compound & symmetry & case & method & remark & result & measured \\
\hline
Hf6Ga2C & P4/mmm & on the lattice of Ti6Ga2C & MACE-MPA-0 (machine-learned potential) & - & lowest optical phonon at the zone centre (negative if imaginary) 91.74 cm⁻¹ & - \\
ordered GeS$_{0.5}$Se$_{0.25}$Te$_{0.25}$ & R3m & - & PBEsol & doubtful: the cell's symmetry or starting geometry may have kept it from a lower structure & volume 21.2 Å³ per atom & - \\
intermetallic AgIn$_{2}$ & Fm-3m & - & r2SCAN & - & density of states within about 0.2 eV of the Fermi level 0.348 states/eV per atom; mean Fermi velocity 13.04 10⁵ m/s; Drude plasma energy (mean over directions) 8.139 eV; resistivity times mean free path, ρλ (mean over directions) 10.05 10⁻¹⁶ Ω m² & - \\
B2 rhodium aluminide & Pm-3m & -1% biaxial strain in the (111) plane & LDA & - & calculated band gap 0.00 eV & - \\
Au2CdSnSeTe3 & Cm & - & PBEsol & - & density of states within about 0.2 eV of the Fermi level 0.126 states/eV per atom; shear modulus (Hill average) 13.28 GPa; Young's modulus (Hill average) 36.52 GPa; Poisson's ratio (Hill average) 0.375; longitudinal speed of sound in a polycrystal 3.025 km/s; transverse speed of sound in a polycrystal 1.351 km/s & - \\
AlB2-type ScB2 & P6/mmm & +1.6% biaxial strain in the (0001) plane & LDA & - & lowest optical phonon at the zone centre (negative if imaginary) 422.4 cm⁻¹ & - \\
TiSi$_{4}$C$_{5}$ & I-4 & +3.6% biaxial strain in the (001) plane, other dimensions held & r²SCANh & - & calculated smallest direct gap 2.916 eV & - \\
cesium sodium tantalum telluride (Cs$_{2}$NaTaTe$_{4}$) & I-42m & - & PBEsol & doubtful & static permittivity 8.6 & - \\
Li$_{2}$CdSiSe$_{4}$ & I-4 & -2.4% uniaxial strain along [100] & PET-OMat-S (machine-learned potential) & - & volume 24.7 Å³ per atom & - \\
Si$_{2}$CN$_{4}$ & Aea2 & -0.5% biaxial strain in the (001) plane & SevenNet-0+D3(BJ) (machine-learned potential) & - & energy relative to the unstrained cell 0.705 meV/atom; mean in-plane stress, positive in tension -1.658 GPa & - \\
intermetallic Ta$_{3}$W$_{2}$Mo & P3m1 & - & HSE06 & - & density of states within about 0.2 eV of the Fermi level 0.761 states/eV per atom & - \\
strontium monoaluminate & Fd-3m & - & HSE06 & - & calculated band gap 4.96 eV & SrAl2O4 (P21): optical gap = 6.5 eV (onset of fundamental absorption in VUV spectra) \\
ZrPt2SSe5 & P3m1 & - & optB88-vdW & - & volume 22.9 Å³ per atom & - \\
GdSc3In2N6 & P3m1 & - & PET-OMat-S (machine-learned potential) & - & shear modulus (Hill average) 108.0 GPa; Young's modulus (Hill average) 267.8 GPa; elastic constant C11 333.3 GPa; elastic constant C12 102.2 GPa; elastic constant C13 85.13 GPa; elastic constant C33 337.3 GPa & - \\
radium zirconium tin oxide (Ra$_{2}$ZrSnO$_{6}$) & Fm-3m & +2% biaxial strain in the (001) plane, other dimensions held & r2SCAN & - & calculated smallest direct gap 3.988 eV & - \\
calcium orthosilicate & Pbam & - & rigid-ion Morse (force field) & - & lowest optical phonon at the zone centre (negative if imaginary) -293.7 cm⁻¹ & - \\
scandium gold selenide (ScAuSe$_{2}$) & P-3m1 & - & vdW-DF3-opt2 & - & volume 21.3 Å³ per atom & - \\
methane & C2/c & at 8 GPa & HISS & - & calculated smallest direct gap 10.89 eV & - \\
Sc3GaAlN5 & R3m & -1.5% uniaxial strain along [0001] & PET-OMat-S (machine-learned potential) & - & volume 13.2 Å³ per atom & - \\
magnesium cadmium zinc sulfide (MgCdZnS$_{3}$) & Imm2 & - & r2SCAN & - & static permittivity 8.0 & - \\
ordered Sc$_{0.25}$Ga$_{0.25}$Al$_{0.5}$N & Cmmm & +1.5% uniaxial strain along [100] & TM & - & volume 9.5 Å³ per atom & - \\
zirconium vanadium antimonide (ZrVSb) & I4/mmm & - & r²SCAN+SOC & - & density of states within about 0.2 eV of the Fermi level 0.567 states/eV per atom & - \\
BaCaF2 & C2/m & - & r²SCAN0 & - & volume 26.1 Å³ per atom & - \\
intermetallic VNb & Fd-3m & on the lattice of TaNb & AM05 & doubtful & largest spin moment on one atom 0.314 μB & - \\
ZnPbSn$_{2}$P$_{3}$Sb & P1 & +0.5% biaxial strain in the (100) plane & GAM & - & volume 29.4 Å³ per atom & - \\
Cd$_{7}$S$_{4}$Se$_{3}$ & Imm2 & - & PET-MAD-S 1.6 (machine-learned potential) & - & shear modulus (Hill average) 15.07 GPa; Young's modulus (Hill average) 41.45 GPa; Poisson's ratio (Hill average) 0.375; longitudinal speed of sound in a polycrystal 3.845 km/s; transverse speed of sound in a polycrystal 1.719 km/s; elastic Debye temperature 192.9 K & - \\
Ga$_{2}$AlN$_{2}$As & Imm2 & - & PET-OMat-S (machine-learned potential) & - & bulk modulus 113 GPa & - \\
ordered IrPTe$_{0.25}$Se$_{0.75}$ & R3 & on the lattice of Ir4As4TeSe3 & PET-OMAD-S (machine-learned potential) & - & lowest optical phonon at the zone centre (negative if imaginary) 106.0 cm⁻¹ & - \\
cubic boron monoarsenide & F-43m & -0.8% uniaxial strain along [110] & mBEEF & - & volume 13.5 Å³ per atom & unstrained BAs (F-43m): volume = 13.63 Å³/atom (diffraction) \\
ordered CdS$_{0.25}$Se$_{0.5}$Te$_{0.25}$ & P-4m2 & at 2 GPa & HSE06 & - & lattice constant a 4.335 Å; lattice constant c 12.11 Å; density 5.597 g/cm³; mean distance to the nearest neighbour 2.618 Å; shortest distance from Se to its first shell of neighbours 2.631 Å; longest distance from Se to its first shell of neighbours 2.635 Å & - \\
Mo$_{2}$Si$_{3}$C$_{5}$ & R3m & -1% uniaxial strain along [0001] & PBEsol & - & lowest optical phonon at the zone centre (negative if imaginary) 70.05 cm⁻¹ & - \\
Nb2PtPd & I4/mmm & on the lattice of Nb2PtNi & PBEsol & - & density of states within about 0.2 eV of the Fermi level 0.624 states/eV per atom; mean Fermi velocity 5.886 10⁵ m/s; Drude plasma energy (mean over directions) 6.934 eV; Drude plasma energy (in the basal plane) 7.035 eV; Drude plasma energy (along c) 6.728 eV; resistivity times mean free path, ρλ (mean over directions) 7.643 10⁻¹⁶ Ω m² & - \\